Formula & Space group & Case & experiment & Functional & Remark & Result \\
\hline
Na2BaP2 & I4/mmm & - & - & PET-OMAD-S (machine-learned potential) & - & polycrystalline shear modulus in the Voigt-Reuss-Hill approximation 24.62 GPa; Young's modulus (Voigt–Reuss–Hill average) 59.36 GPa; elastic stiffness constant C$_{11}$ 68.72 GPa; elastic stiffness constant C$_{12}$ 20.41 GPa; elastic stiffness constant C$_{13}$ 17.17 GPa; elastic stiffness constant C$_{33}$ 57.07 GPa \\
MoFe$_2$GaN & P4/mmm & - & - & DFT-r2SCAN & - & a-axis lattice constant 3.810 angstrom; unit-cell parameter c 4.089 angstrom; density ρ 8.152 g/cm³; average distance from each atom to its closest neighbor 2.091 angstrom \\
ErPtBi & F-43m & - & - & DFT-r2SCAN & - & magnetic moment per atom 0.97 μB per atom \\
Y$_2$NiZnSi$_2$ & Pmm2 & - & - & DFT-r2SCAN & - & ΔE$_f$ -0.79 eV per atom \\
GaB$_2$NP$_2$ & P3m1 & - & - & DFT-r2SCAN & - & elastic stiffness constant C$_{13}$ 51.92 GPa; elastic stiffness constant C$_{33}$ 421.3 GPa; elastic stiffness constant C$_{44}$ 116.2 GPa; ν$_H$ 0.175; Vickers hardness (empirical model) 21.25 GPa; longitudinal acoustic velocity (polycrystalline average) 9.530 km s⁻¹ \\
Ta$_4$RhCu & Cmmm & - & - & DFT-r2SCAN & - & volume per atom 16.5 Å3/atom \\
InS & Pnnm & -3.6% biaxial strain in (100), no Poisson relaxation & unstrained InS (β, orthorhombic, Pnnm): band gap = 2.07 eV (indirect) & r2SCANh & doubtful: the result may owe much to the strain of another method's geometry & calculated E$_g$ 2.42 eV \\
MgIn$_2$Te$_4$ & I4/m & - & - & mBEEF & - & average electron effective mass 0.30 m₀ \\
K$_4$InI$_5$ & I4/m & - & - & GAM & - & average electron effective mass 0.46 m₀ \\
CdGeBr6 & R-3 & - & - & DFT-r2SCAN & - & calculated E$_g$ (direct) 0.950 eV \\
Ta$_2$GaC & R3m & - & - & DFT-PBEsol & - & bulk modulus 213 GPa \\
In$_3$AlSbP$_3$ & Pmm2 & - & - & MACE-MPA-0 (machine-learned potential) & - & volume per atom 27.1 Å3/atom \\
Sr$_2$Ca$_2$I$_3$Br$_5$ & Cm & - & - & r2SCAN+D3(BJ) & - & density ρ 3.713 g/cm³; average distance from each atom to its closest neighbor 2.987 angstrom; a-axis lattice constant 13.41 angstrom; cell parameter along the b axis 8.982 angstrom; unit-cell parameter c 9.817 angstrom; β (conventional cell) 128.4 deg \\
KNaC2N2 & C2/c & - & - & PET-OMAD-S (machine-learned potential) & - & highest zone-center phonon frequency of the computed cell 2105 1/cm \\
rutile-type IrO$_2$ & - & uniaxially strained by +3% along [001], zero transverse strain & unstrained IrO2 (rutile, P42/mnm): resistivity = 28 μΩ cm (single crystal, in the basal plane, 300 K, resistivity), resistivity = 49 μΩ cm (single crystal, along c, 300 K, resistivity) & DFT-r2SCAN & - & basal-plane ρ$_e$-ph at room temperature 8.211 μΩ·cm; phonon-limited resistivity along the c axis at room temperature 13.00 μΩ·cm; electron-phonon coupling parameter 0.166; electron mean free path at room temperature 14.43 nm \\
Cr$_7$Ge & Pm$\bar{3}$ & +0.5% biaxial strain parallel to (001) & - & HISS & - & electronic density of states near the Fermi level (within about 0.2 eV) 0.467 states/eV per atom; strain energy 1.158 meV per atom; direction-averaged in-plane stress σ$_{ip}$ (positive for tension) 3.256 GPa \\